Se4 V1 Zn2 (space group I-4), -1.2% (001) biaxial strain / PET-OMat-S (machine-learned potential) / volume: 24.6 Å³ per atom
Al5 Ir6 Zn1 (space group Cmmm) / PET-MAD-S 1.6 (machine-learned potential) / volume: 13.4 Å³ per atom
CsLiZrF6 (space group P312), +1.5% biaxial strain in the (0001) plane / HSE / volume: 19.3 Å³ per atom
Fe1 Ti4 Zn1 (space group P4/mmm) / MACE-MPA-0 (machine-learned potential) / volume: 15.5 Å³ per atom
Ni1 Ru5 W2 (space group Amm2) / HSEsol+SOC / volume: 13.2 Å³ per atom
Ag2 Au1 Sn1 (space group P3m1) / GGA-PBEsol / volume: 18.8 Å³ per atom
Mn6C (space group P-31m) / MACE-MPA-0 (machine-learned potential) / volume: 10.5 Å³ per atom
YAgAl (space group C2/m) / HSE / volume: 21.7 Å³ per atom
Cl4 Si1 (space group I-43m) / rev-vdW-DF2 / volume: 32.1 Å³ per atom
In5N3As2 (space group R3m) / PET-OMat-S (machine-learned potential) / volume: 20.8 Å³ per atom
As6 In7 N1 (space group R3m), +0.8% (0001) biaxial strain / r²SCAN / volume: 26.9 Å³ per atom
A15 Mo3Pt (space group Pm-3n), +1% (001) biaxial strain / MACE-MPA-0 (machine-learned potential) / volume: 15.9 Å³ per atom [experiment: unstrained Mo3Pt (Pm-3n): volume 15.50 Å³/atom (diffraction)]
Cu1 Ni1 Pt2 (space group P-1) / GGA-PBEsol / volume: 13.1 Å³ per atom
MnSnS4 (space group P2/m), spins alternating (010) planes / rev-vdW-DF2 / volume: 20.0 Å³ per atom
Cu1 Rh3 Sc4 (space group P4/mmm) / r²SCAN / volume: 16.8 Å³ per atom
Au4 In3 Sb2 Sn3 (space group R3m), +1% (0001) biaxial strain / r²SCAN / volume: 25.1 Å³ per atom
ordered Hg0.5Zn0.5Te (space group P3m1) / r²SCAN / volume: 32.0 Å³ per atom
C4 Hf2 Si1 Zr1 (space group P3m1), ordered P3m1 structure with 10% unlike-atom pairs / r²SCAN / volume: 14.6 Å³ per atom
Ca3 Cd1 S4 (space group Pmmm) / HSE / volume: 22.5 Å³ per atom
Ge1 Nb1 (space group Immm), +0.75% uniaxial strain parallel to [100] / GGA-PBEsol / volume: 17.3 Å³ per atom
Li2CdSnS4 (space group I-42m) / HSE / volume: 22.7 Å³ per atom [experiment: Li2CdSnS4 (Pmn21): volume 22.48 Å³/atom (296 K, diffraction)]
As1 Cl3 (space group R-3), 4 GPa / HSE06+D3 / volume: 24.0 Å³ per atom
Co5 Fe5 Ni1 Pt1 (space group Imm2), +1% (001) biaxial strain / EAM (force field) / volume: 11.4 Å³ per atom
AgAu2CoIn2 (space group P3m1) / MACE-MPA-0 (machine-learned potential) / volume: 17.9 Å³ per atom
Ca1 Pt1 Ru1 Si2 (space group I-4m2) / SevenNet-l3i5 (machine-learned potential) / volume: 17.3 Å³ per atom
LuIrAl (space group P-62m), -2.4% biaxial strain in the (0001) plane / r²SCAN / volume: 18.1 Å³ per atom
Ba1 F6 Os1 (space group R-3m), 5 GPa / r²SCAN+D3(BJ)-ATM / volume: 13.7 Å³ per atom
Si3GeC4 (space group Cm), Cm order with 42% unlike pairs / GFN1-xTB (tight binding) / volume: 11.5 Å³ per atom
Al7 Mn2 (space group C2/m) / GGA-PBEsol / volume: 14.0 Å³ per atom
Cd1 Ge1 Mg1 (space group F-43m), +0.75% uniaxial strain parallel to [111] / LDA / volume: 21.0 Å³ per atom
Mo2Pt2S5Te3 (space group P3m1) / r²SCAN+D3(BJ) / volume: 20.8 Å³ per atom
Ag1 Ti1 (space group Fd-3m) / r²SCAN / volume: 17.8 Å³ per atom [experiment: Ag1 Ti1 (P4/mmm): volume 17.17 Å³/atom (diffraction)]